[DFT (r2SCAN)] strontium diazide (Fddd): strontium phonon band centre = 126 cm^-1, nitrogen phonon band centre = 640 cm^-1
[DFT (r2SCAN)] In2O6W (P42/mnm), T/K = 600: 50% quantile of the κL-weighted phonon frequency distribution for a 100 nm grain size = 84 cm^-1, 90% quantile of the κL-weighted phonon frequency distribution for a 100 nm grain size = 202 cm^-1
[DFT (r2SCAN)] perovskite lanthanum tungsten nitride: Raman shift of the strongest line = 336 cm^-1, area fraction of the most intense Raman line in per cent = 26, absolute Raman efficiency of the dominant peak = 17000 ×10⁻⁹ per cm per sr, summed Raman efficiency ΣS_i (all peaks) = 64000 ×10⁻⁹ per cm per sr, average high-frequency dielectric constant ε∞ = 11.48
[r2SCAN with spin–orbit coupling] ZrOSe (P213), electrons: S at carrier concentration 1e+18 cm⁻³ and T = 300 K = -638 uV/K, S at carrier concentration 1e+19 cm⁻³ and T = 300 K = -440 uV/K, S at carrier concentration 1e+20 cm⁻³ and T = 300 K = -249 uV/K, S at carrier concentration 1e+21 cm⁻³ and T = 300 K = -97 uV/K
[r2SCAN+U] cobalt nickel cyclotetraphosphate (C2/c), T/K = 300: 50% thermal conductivity accumulation frequency = 59 cm^-1, 90% thermal conductivity accumulation frequency = 215 cm^-1
[r2SCAN with spin–orbit coupling] CuAlCOCl4 (P-1), holes (remark: The holes are so heavy that they may hop rather than move in bands, which the calculation assumes): S at carrier concentration 1e+18 cm⁻³ and T = 300 K = 765 uV/K, S at carrier concentration 1e+19 cm⁻³ and T = 300 K = 566 uV/K, S at carrier concentration 1e+20 cm⁻³ and T = 300 K = 368 uV/K, S at carrier concentration 1e+21 cm⁻³ and T = 300 K = 166 uV/K
[hybrid DFT (HSE06)] B2Ga2O7Sr (Cmcm): high-frequency dielectric constant = 2.90, refractive index = 1.70, birefringence Δn = 0.071, reflectance R (hν < Eg) = 0.068, electronic part of the polarisability (αel) = 13.0 Å³ per formula unit
[r2SCAN+U] LiO5V2 (Cmc21): cell volume per atom = 13 Å3/atom; vs experiment: LiO5V2 (Cmcm): volume = 12.53 Å³/atom (diffraction)
[DFT (r2SCAN)] SrBiO2I (Cmcm): mass-specific isochoric heat capacity at 298 K = 0.243 J g⁻¹ K⁻¹
[r2SCAN with spin–orbit coupling] GeNbRh (Pnma), holes in the valence band (remark: The undoped crystal's own electrons and holes change the coefficient by 10 μV/K or more up to 10²¹ per cm³ at 300 K, up to 10²¹ at 600 K and up to 10²¹ at 900 K, and the second set's often at heavier doping and lower temperature too. Those values hang on the overlap, and on giving electrons and holes the same relaxation time. HSE06 gives these bands no gap): S at carrier concentration 1e+18 cm⁻³ and T = 600 K = 15 uV/K, S at carrier concentration 1e+19 cm⁻³ and T = 600 K = 15 uV/K, S at carrier concentration 1e+20 cm⁻³ and T = 600 K = 17 uV/K, S at carrier concentration 1e+21 cm⁻³ and T = 600 K = 29 uV/K
[HSE06 with spin–orbit coupling] AgAlSeTe (I212121), holes in the valence band: S at carrier concentration 1e+18 cm⁻³ and T = 900 K = 721 uV/K, S at carrier concentration 1e+19 cm⁻³ and T = 900 K = 523 uV/K, S at carrier concentration 1e+20 cm⁻³ and T = 900 K = 330 uV/K, S at carrier concentration 1e+21 cm⁻³ and T = 900 K = 159 uV/K
[DFT (r2SCAN)] CDy2Fe2Si2 (C2/m): root mean square displacement (RMSD) of Dy along the crystallographic a axis at 298 K = 0.067 Å, rms vibrational amplitude of Dy in the b direction at 298 K = 0.066 Å, rms displacement of Dy along c at 298 K = 0.065 Å, root mean square displacement (RMSD) of Fe along the crystallographic a axis at 298 K = 0.062 Å, rms vibrational amplitude of Fe in the b direction at 298 K = 0.060 Å, rms displacement of Fe along c at 298 K = 0.068 Å
[r2SCAN+U+rVV10] TiOCl (Pmmn), at 300 K: 50% quantile of the κL-weighted phonon frequency distribution for a 100 nm grain size = 127 cm^-1, 90% quantile of the κL-weighted phonon frequency distribution for a 100 nm grain size = 410 cm^-1
[DFT (r2SCAN)] AgO8RuS2 (C2/m): average on-site IFC (Ag) = 43 N/m, average on-site IFC (Ru) = 458 N/m, average on-site IFC (S) = 1136 N/m, average on-site IFC (O) = 354 N/m
[HSE06 with spin–orbit coupling] SrYCuTe2S (Cmcm), electrons: S at carrier concentration 1e+18 cm⁻³ and T = 300 K = -391 uV/K, S at carrier concentration 1e+19 cm⁻³ and T = 300 K = -201 uV/K, S at carrier concentration 1e+20 cm⁻³ and T = 300 K = -63 uV/K
[r2SCAN with spin–orbit coupling] cobalt arsenic sulfide (Pmn21), electrons as charge carriers (remark: The undoped crystal's own electrons and holes change the coefficient by 10 μV/K or more up to 10¹⁹ per cm³ at 300 K, up to 10²⁰ at 600 K and up to 10²⁰ at 900 K, and the second set's often at heavier doping and lower temperature too. Those values, of which some even have their sign reversed, hang on the gap, and on giving electrons and holes the same relaxation time. r2SCAN usually makes a gap too narrow. HSE06 gives these bands a gap of 0.78 eV): (S²σ/τ)_max at T = 300 K = 8.4 ×10¹⁰ W/(m K² s), (S²σ/τ)_max at T = 600 K = 31 ×10¹⁰ W/(m K² s), (S²σ/τ)_max at T = 900 K = 61 ×10¹⁰ W/(m K² s)